Calculated properties

PdMg$_2$As [Fm$\bar{3}$m] by r2SCAN => net magnetization 0.00 μB/atom
SnBrF3 [I4mm] by rev-vdW-DF2 => mean atomic volume 21.6 Å^3/atom
Cu$_2$SbS$_4$ [P$\bar{3}$m1] by PBEsol => net magnetization 0.00 μB/atom
cesium orthophosphate [I$\bar{4}$2m] by r2SCAN, of the electrons alone, at long wavelengths => n 1.633, n$_{max}$ − n$_{min}$ 0.002
NbHfHS$_4$ [P6$_3$/mmc] by HSE06 => computed E$_{gap}$ 1.35 eV
CsYS$_2$O$_6$ [Pa$\bar{3}$] by r2SCAN => ΔH$_f$ -2.18 eV atom⁻¹
KYNi2Te4 [P4mm] by r2SCAN+rVV10 => ΔH$_f$ -0.70 eV atom⁻¹
AgCaLiK$_2$ [P4/nmm] by time-dependent r2SCAN => main EELS peak energy (TDDFT) 4.3 eV
BaTi3Se6 [P-31m] by PBEsol => ΔH$_f$ -1.37 eV atom⁻¹
Na2TeI2Cl4 [Pnnm] by r2SCAN+rVV10 => mean atomic volume 31.7 Å^3/atom
TiSr$_2$GeO$_6$ [Fm$\bar{3}$m], temperature: 600, bands: hse06, doping: 21 by r2SCAN's bands fitted to HSE06's (with spin-orbit coupling) => bandgap of the input band structure (HSE06 with spin-orbit coupling, negative if the bands overlap) 4.42 eV
dihafnium sulfide [P6$_3$/mmc] by r2SCAN+rVV10 => ΔH$_f$ -1.20 eV atom⁻¹
dimagnesium titanate [P4$_1$22] by r2SCAN => mean atomic volume 10.7 Å^3/atom
Bi$_3$Ba [Pm$\bar{3}$m] by phonons alone in PBEsol, at 300 K => 300 K mean free path of conduction electrons 3.3 nm
Na$_2$CsHSe$_2$ [I4mm] by r2SCAN => mean atomic volume 27.3 Å^3/atom
Ta$_2$ZrMgO$_8$ [C2/c] by HSE06 => computed smallest valence-to-conduction band separation at the same k-point 5.86 eV
chalcopyrite ZnGeAs2 [I-42d] by r2SCAN => net magnetization 0.00 μB/atom
B32 ZnLi by r2SCAN => shear modulus of elasticity 29.6 GPa, tensile modulus 73.6 GPa
LiCd3 [I4/mmm], wavelength: 300, thickness: 10 by PBEsol => chroma √(a*² + b*²) 3, solar absorptance of a flat surface 21 %, daylight transmittance at a film thickness of 10 nm 13 %, bandwidth of hyperbolic dispersion 0.00 eV, absolute reflectance anisotropy between polarizations at 300 nm 2 points
BeP2N4 [R-3] by r2SCAN => static ε$_r$ 8.3
inverse perovskite lithium strontium hydride [Pm$\bar{3}$m] by HSE06 => computed E$_{gap}$ 2.78 eV
BeB$_2$N$_2$ [R$\bar{3}$m] by r2SCAN => computed E$_{gap}$ 0.00 eV
KSbSe$_2$ [C2/c] by r2SCAN+rVV10 => mean atomic volume 32.1 Å^3/atom [measured: KSbSe2 (P-1): volume 30.48 Å³/atom (diffraction)]
cubic silicon diarsenide by r2SCAN => solar absorptance of a flat surface 51 %, localised surface plasmon Q factor (−ε$_1$/ε$_2$) for 633 nm light 0.00, reflectivity at 633 nm 50 %, daylight transmittance at a film thickness of 10 nm 19 %, absolute reflectance anisotropy between polarizations at 633 nm 0 points, imaginary part of the interband dielectric function averaged over 800–2500 nm 13.3